Simulation summary

Pb2ZnSe2Te (I4/mmm)
functional: r2SCAN
density: 7.664 g/cm3
mean nearest-neighbour (NN) spacing: 2.818 Å
a-axis length: 4.294 Å
length of lattice vector c: 17.98 Å
mean distance between the zinc site and the 6 closest atoms: 2.893 Å

Ge2Sn (I4_1/amd)
functional: PBEsol
density: 5.481 g/cm3
mean nearest-neighbour (NN) spacing: 2.548 Å
a-axis length: 4.217 Å
length of lattice vector c: 17.99 Å
mean distance between the tin site and the 4 closest atoms: 2.629 Å

C15 HfNi2 (Fd-3m)
functional: PBEsol
density: 12.37 g/cm3
mean nearest-neighbour (NN) spacing: 2.552 Å
a-axis length: 6.825 Å
mean distance between the hafnium site and the 16 closest atoms: 2.861 Å
expt.: a = 6.906 Å (diffraction)

wurtzite cadmium telluride (P6_3mc)
functional: PBEsol
density: 5.821 g/cm3
mean nearest-neighbour (NN) spacing: 2.811 Å
a-axis length: 4.585 Å
length of lattice vector c: 7.521 Å
shortest Cd–X distance (X any atom): 2.811 Å
expt.: density = 5.9 g/cm³ (wurtzite, 300 K), a = 4.57, c = 7.47 Å (wurtzite, 298 K)

rock-salt hafnium carbide (Fm-3m)
functional: PBEsol
density: 12.94 g/cm3
mean nearest-neighbour (NN) spacing: 2.304 Å
a-axis length: 4.607 Å
avg. distance from Hf to its 6 NNs: 2.304 Å
expt.: density = 12.67 g/cm³ (fcc), a = 4.638 Å (fcc)

antifluorite sodium telluride
functional: PBEsol
density: 3.020 g/cm3
mean nearest-neighbour (NN) spacing: 3.141 Å
a-axis length: 7.255 Å
mean distance between the tellurium site and the 8 closest atoms: 3.141 Å
expt.: density = 2.9 g/cm³, a = 7.329 Å (antifluorite)

VPd2 (Immm)
functional: PBEsol
density: 10.53 g/cm3
mean nearest-neighbour (NN) spacing: 2.663 Å
a-axis length: 2.701 Å
lattice constant b: 3.758 Å
length of lattice vector c: 8.197 Å
mean distance between the palladium site and the 12 closest atoms: 2.700 Å
expt.: a = 2.75, b = 3.751, c = 8.25 Å (diffraction, on the paper's own axes)

B2 YZn, (001)-plane biaxial strain: -2%
functional: PBEsol
density: 5.978 g/cm3
mean nearest-neighbour (NN) spacing: 3.032 Å
shortest Y–X distance (X in the first shell): 3.032 Å
largest Y–ligand distance in the first coordination shell: 3.032 Å

ZnIn2 (Fm-3m)
functional: PBEsol
density: 7.122 g/cm3
mean nearest-neighbour (NN) spacing: 2.816 Å
a-axis length: 6.504 Å
mean distance between the zinc site and the 8 closest atoms: 2.816 Å

InAl2PAs2 (P3m1)
functional: PBEsol
density: 4.084 g/cm3
mean nearest-neighbour (NN) spacing: 2.445 Å
a-axis length: 4.058 Å
length of lattice vector c: 9.969 Å
mean distance between the indium site and the 4 closest atoms: 2.577 Å

InBPSb (P3m1)
functional: PBEsol
density: 5.399 g/cm3
mean nearest-neighbour (NN) spacing: 2.197 Å
a-axis length: 3.872 Å
length of lattice vector c: 6.593 Å
mean distance between the indium site and the 3 closest atoms: 2.482 Å

CdZnTe2 (P-4m2)
functional: PBEsol
density: 5.796 g/cm3
mean nearest-neighbour (NN) spacing: 2.686 Å
a-axis length: 4.428 Å
length of lattice vector c: 6.326 Å
mean distance between the tellurium site and the 4 closest atoms: 2.723 Å